Simulation summary

Compound, Symmetry, Case, Functional, Remark, Result, experimental value
BLaSc3, "Pm-3m, no. 221", constrained to the Sc3LaN lattice, MACE-MPA-0 (machine-learned potential), -, lowest Γ-point phonon frequency excluding acoustic modes (imaginary reported as negative) 65.38 cm-1, -
Al3Cu3Ni2, "C2/m, no. 12", "(010) biaxial strain, ε = -1.5%", PET-OMAD-S (machine-learned potential), -, V/N 12 Å3/atom, -
GaIn3Sb4, "P-43m, no. 215", -, DFT (PBE), doubtful, empirically estimated Vickers hardness 2.240 GPa; longitudinal sound velocity v_l (polycrystalline) 3.291 km s⁻¹; v_t (polycrystal) 1.663 km s⁻¹; elastic Debye temperature θ_D 169.9 K, -
half-Heusler CoSbTi, "F-43m, no. 216", "+2.4% (111) biaxial strain, out-of-plane dimension fixed", DFT (PBE), -, static ε_r 34, -
As2TaW, "Pmm2, no. 25", "(100) biaxial strain, ε = -3.6%", optB88-vdW, -, V/N 17 Å3/atom, -
Al2InSb3, "P3m1, no. 156", P = 3 GPa, GW (G0W0@LDA), -, computed minimum direct band gap 1.290 eV, -
Cd4SeTe3, P3m1, "+2% biaxial strain in the (0001) plane, other dimensions held", MACE-MPA-0 (machine-learned potential), -, strain energy per atom 6.785 meV per atom; mean in-plane stress (negative in compression) 1.487 GPa, -
bct Si, "I4/mmm, no. 139", -, GFN1-xTB (tight binding), -, elastic modulus C44 36.01 GPa; Poisson's ratio (Hill) 0.305; empirically estimated Vickers hardness 5.255 GPa; longitudinal sound velocity v_l (polycrystalline) 7.845 km s⁻¹; v_t (polycrystal) 4.155 km s⁻¹; elastic Debye temperature θ_D 485.2 K, "Si (Fd-3m): longitudinal speed of sound 9 km/s (293 K), transverse speed of sound 5.84 km/s, Debye temperature 649 K (0 K, from elastic constants); Si (cubic, Fd-3m): Knoop hardness 1150 kgf/mm² (298 K); Si (diamond cubic, Fd-3m): Poisson's ratio 0.28 (300 K, (100) orientation)"
MgSnO2, P4mm, -, HSE06@PBE, -, computed energy gap 2.3 eV, -
Li4OI2, -, "sheet, +1.5% biaxial strain in its plane", DFT (PBEsol), -, valence band maximum below the vacuum level 6.0 eV, -
trigonal Se, "P3_221, no. 154", "+1.6% (0001) biaxial strain, out-of-plane dimension fixed", HSE06@PBE, -, computed minimum direct band gap 1.201 eV, unstrained Se (P3221): smallest direct gap 1.95 eV (at an unstated temperature)
MgCuO2, P3m1, -, DFT (PBE), -, V/N 12 Å3/atom, -
Au3Ni3Sn2, "R-3m, no. 166", "+3% (10-10) biaxial strain, out-of-plane dimension fixed", r2SCAN meta-GGA, -, density of states within about 0.2 eV of the Fermi energy 0.476 states/eV per atom; strain energy per atom 20.98 meV per atom; mean in-plane stress (negative in compression) 6.434 GPa, -
PtS4Sn, "P2/m, no. 10", -, PBE+D3(BJ), doubtful, "⟨ε_∞⟩ 12.44; n_avg (long-wavelength limit, mean over directions) 3.527", -
MgScGaO4, R3m, -1.5% biaxial strain in the (0001) plane, r2SCAN meta-GGA, -, unit cell dimension a 3.254 Å; length of lattice vector c 25.43 Å; mass per unit volume 4.338 g/cm3; average nearest-neighbor distance 1.959 Å; shortest Ga–X distance (X in the first shell) 1.879 Å; d_max from Ga to its first coordination shell 1.980 Å, -
Al3Ni2, R-3m, -, EAM (force field), doubtful: it relaxed to a cell whose proportions differ from the given one's by over 8%, V/N 14 Å3/atom, -
GaIn3O6, "R3, no. 146", "(0001) biaxial strain, ε = -0.75%", DFT (PBEsol), -, strain energy per atom 1.639 meV per atom; mean in-plane stress (negative in compression) -2.615 GPa, -
FeSe, -, 2D form, DFT (PBEsol), doubtful, work function 4.4 eV, -
Lu2ScCd9, P-3m1, -, PET-MAD-S 1.6 (machine-learned potential), -, elastic modulus C44 19.72 GPa; Poisson's ratio (Hill) 0.333; longitudinal sound velocity v_l (polycrystalline) 3.249 km s⁻¹; v_t (polycrystal) 1.628 km s⁻¹; elastic Debye temperature θ_D 193.3 K, -
Ru2GeSi, P4/mmm, +2% biaxial strain in the (110) plane, MACE-MPA-0 (machine-learned potential), -, strain energy per atom 10.80 meV per atom; mean in-plane stress (negative in compression) 6.151 GPa, -
Cr2Tl, "I4/mmm, no. 139", under uniaxial strain of +0.5% in the [001] direction, DFT (PBE), without LO-TO splitting, highest phonon wavenumber at q = 0 (without LO–TO splitting) 324 cm-1, -
B6Cr2Th, "Immm, no. 71", -, r2SCAN+rVV10, -, computed energy gap 0.0 eV, -
CoNi2Cu, R3m, -, r2SCAN+rVV10, doubtful: it includes the strain energy of another functional's geometry, ΔE_f 0.0 eV per atom, -
AlBN3Sc, "P3m1, no. 156", -, DFT (PBE), -, hole effective mass m_h* harmonically averaged over directions 1.302 m_e, -